First-principles data

K2RuF6 (potassium ruthenium fluoride) (P-3m1) | r2SCAN | net spin moment: 0.2 μB/atom
MnCsOSe (P4/nmm) | PBEsol (remark: not the ground state) | net spin moment: 1.0 μB/atom
Co2Se3 (cobalt selenide) (R-3) | HSE06 | net spin moment: 0.3 μB/atom
D019 GaFe3 (P63/mmc), (0001) plane strained biaxially by +3%, remaining dimensions unchanged | PBEsol | net spin moment: 1.6 μB/atom
V4O5 (vanadium oxide) (I4/m) | r2SCAN | net spin moment: 1.1 μB/atom
intermetallic MoCd6 (Fm-3m) | PBEsol | net spin moment: 0.0 μB/atom
BiNi2GaO6 (bismuth nickel gallium oxide) (R3), biaxial ε∥ = -2.4%, (11-20) plane | HSE06 | net spin moment: 0.2 μB/atom
tetragonal V2ZnO4, biaxial ε∥ = +1%, (001) plane | SOGGA | net spin moment: 0.0 μB/atom
Fe4Al3Ge (iron aluminum germanide) (P4/mmm) | HSE06 (remark: doubtful: the cells may be in different spin or electronic states, so their differences needn't come from the stated change) | net spin moment: 0.2 μB/atom
SrCoAlO6 (strontium cobalt aluminum oxide) (P-31c) | PBEsol (remark: doubtful: two programs disagree under PBEsol) | net spin moment: 0.4 μB/atom
NiCo4Ge2 (R-3m), -0.75% biaxial strain in the (0001) plane | HISS | net spin moment: 1.0 μB/atom
intermetallic Cr8Co (I4/mmm), (001) plane strained biaxially by +4.5%, remaining dimensions unchanged | PBEsol | net spin moment: 0.3 μB/atom
intermetallic CrPd3 (I4/mmm), under an applied pressure of 5 GPa | TM | net spin moment: 0.7 μB/atom
Ti2FeN (R-3m) | optB88-vdW | net spin moment: 0.2 μB/atom
CoPt2Pd (P4/mmm), spins parallel | LDA | net spin moment: 0.7 μB/atom
intermetallic FeCoPt (P63/mmc), under an applied pressure of 6 GPa | PBEsol+SOC | net spin moment: 1.6 μB/atom
MgMn3Te4 (magnesium manganese telluride) (P-43m) | PBEsol (remark: not the ground state) | net spin moment: 1.9 μB/atom
intermetallic CoNi (Pmma), under an applied pressure of 10 GPa | PBEsol | net spin moment: 1.2 μB/atom; vs measured: CoNi (alloy, Fm-3m) at ambient pressure: saturation moment per atom 1.235 μB (magnetic induction)
C4H12Br4FeN (F-43m) | HSE06+D3 | net spin moment: 0.2 μB/atom
MnNi3Co (I4mm) | HSEsol | net spin moment: 1.6 μB/atom
VP2O6F2 (P-3) | r2SCAN+SOC | net spin moment: 0.1 μB/atom
V2Cr2Al5 (Immm), -1% biaxial strain in the (001) plane | LDA | net spin moment: 0.0 μB/atom
intermetallic Co3Pd5 (P4/mmm) | PBEsol | net spin moment: 0.9 μB/atom
Ni4Au5 (I4/mmm) | LDA | net spin moment: 0.1 μB/atom
Cr3Zn3O8 (chromium zinc oxide) (R-3m) | HSE06 | net spin moment: 0.6 μB/atom
Ru8Mn4SbAs3 (Pm-3m), uniaxial [001] strain of -2.25%, laterally clamped | PBEsol | net spin moment: 1.0 μB/atom
Ti2CrN3 (titanium chromium nitride) (I4/mmm), biaxial ε∥ = -2.25%, (001) plane | PBEsol | net spin moment: 0.3 μB/atom
FeCo4In5 (P4/mmm), +1.6% uniaxial strain along [110] | PBEsol | net spin moment: 0.3 μB/atom
UAu2Si2 (P4/nmm) | PBEsol+SOC (remark: not the ground state) | net spin moment: 0.4 μB/atom
KCdCrBr6 (potassium cadmium chromium bromide) (P312), biaxial ε∥ = +0.5%, (0001) plane | PBEsol | net spin moment: 0.3 μB/atom
CuCr5Se8 (copper chromium selenide) (F-43m) | r2SCAN-L | net spin moment: 1.1 μB/atom
Fe2Si (iron silicide) (P-3m1), in the ferromagnetic phase | OFR2 | net spin moment: 0.7 μB/atom